{"formula": "Mg5S3SeTe", "sg": "R3m", "xc": "r2SCAN+D3(BJ)-ATM", "hole mass (harmonic mean over directions) [m_e]": 0.487}
{"formula": "lithium iodide", "sg": "P-3m1", "case": "uniaxial [1-100] strain of +1%", "xc": "HSE06+D3", "remark": "without LO-TO splitting", "highest zone-center phonon [cm⁻¹]": 289, "experiment": "LiI (Fm-3m): highest zone-centre phonon = 144 cm⁻¹ (film, far-infrared transmission)"}
{"formula": "GaB2P3", "sg": "P3m1", "case": "at a pressure of 4 GPa", "xc": "DFT (r2SCAN)", "lattice constant a [Å]": 3.375, "lattice constant c [Å]": 8.454, "density [g/cm³]": 3.670, "mean distance to the nearest neighbour [Å]": 2.006, "shortest distance from P to its first shell of neighbours [Å]": 1.944, "longest distance from P to its first shell of neighbours [Å]": 2.043}
{"formula": "B3 magnesium selenide", "case": "(001) plane strained biaxially by +1.6%, remaining dimensions unchanged", "xc": "DFT (r2SCAN)", "mean distance to the nearest neighbour [Å]": 2.599, "shortest distance from Se to its first shell of neighbours [Å]": 2.599, "longest distance from Se to its first shell of neighbours [Å]": 2.599}
{"formula": "Zr5Mo", "sg": "C2/m", "xc": "DFT (PBEsol)", "bulk modulus [GPa]": 104}
{"formula": "RaMg2TeS2", "sg": "Immm", "xc": "TASK", "remark": "doubtful", "hole mass (harmonic mean over directions) [m_e]": 0.505}
{"formula": "NbRh", "sg": "P4/mmm", "xc": "vdW-DF-cx", "volume [Å³ per atom]": 15.5, "experiment": "volume = 15.38 Å³/atom (diffraction)"}
{"formula": "SnSi6C", "sg": "Pm", "case": "(100) plane strained biaxially by -1.5%", "xc": "DFT (PBEsol)", "energy relative to the unstrained cell [meV/atom]": 5.993, "mean in-plane stress, positive in tension [GPa]": -3.573}
{"formula": "WRh3Al4", "sg": "Pmmm", "xc": "SevenNet-l3i5 (machine-learned potential)", "remark": "without LO-TO splitting", "highest zone-center phonon [cm⁻¹]": 366}
{"formula": "ordered Mg0.875Cd0.125O", "sg": "Pmmm", "xc": "DFT (PBEsol)", "remark": "without LO-TO splitting", "highest zone-center phonon [cm⁻¹]": 614}
{"formula": "RbMgAgTe2", "sg": "I-4m2", "case": "-1% uniaxial strain along [001]", "xc": "hybrid DFT (HSE06)", "calculated smallest direct gap [eV]": 2.369}
{"formula": "TaNb3Pt", "sg": "Cm", "xc": "PET-OMat-S (machine-learned potential)", "bulk modulus [GPa]": 192}
{"formula": "Nb2InB2", "sg": "Cmmm", "xc": "DFT (PBEsol)", "bulk modulus [GPa]": 161}
{"formula": "B2 cobalt monoaluminide", "case": "sheared by +1.5% between the [001] and [110] axes", "xc": "DFT (r2SCAN)", "density of states within about 0.2 eV of the Fermi level [states/eV per atom]": 0.398, "mean Fermi velocity [10⁵ m/s]": 3.128, "energy relative to the unstrained cell [meV/atom]": 1.257, "shear stress [GPa]": 2.419}
{"formula": "Ti3Mo2Si2C7", "sg": "R3m", "case": "-0.75% biaxial strain in the (0001) plane", "xc": "DFT (PBEsol)", "volume [Å³ per atom]": 11.9}
{"formula": "VMoNi10", "sg": "P-1", "xc": "HISS", "volume [Å³ per atom]": 10.7}
{"formula": "SnCd5S2Te4", "sg": "Cm", "case": "on the lattice of SnGe5S2Te4", "xc": "hybrid DFT (HSE06)", "calculated band gap [eV]": 0.00}
{"formula": "AuAlS2", "sg": "P2/c", "case": "uniaxial [001] strain of +1.5%", "xc": "hybrid DFT (HSE06)", "calculated smallest direct gap [eV]": 2.337, "energy relative to the unstrained cell [meV/atom]": 1.528, "uniaxial stress, positive in tension [GPa]": 1.715}
{"formula": "AuGaSe2", "sg": "R-3m", "case": "in the AuAlSe2 lattice", "xc": "DFT-LDA", "density of states within about 0.2 eV of the Fermi level [states/eV per atom]": 0.072}
{"formula": "Pt3ZnGa2", "sg": "P4/mmm", "xc": "DFT (r2SCAN)", "density [g/cm³]": 14.96, "mean distance to the nearest neighbour [Å]": 2.664, "lattice constant a [Å]": 3.223, "lattice constant c [Å]": 8.441, "mean distance from the Pt site to its 8 nearest neighbours [Å]": 2.678}
{"formula": "BaBiSbO6", "sg": "P312", "xc": "DFT (PBEsol)", "volume [Å³ per atom]": 16.5}
{"formula": "CaPbS2", "sg": "C2/m", "xc": "PET-OMAD-S (machine-learned potential)", "lowest optical phonon at the zone centre (negative if imaginary) [cm⁻¹]": 40.90}
{"formula": "La4N2Te3", "sg": "C2/c", "xc": "DFT (PBEsol)", "remark": "doubtful", "hole mass (harmonic mean over directions) [m_e]": 0.892}
{"formula": "Zn8S5Te3", "sg": "P3m1", "xc": "Stillinger-Weber (force field)", "volume [Å³ per atom]": 23.1}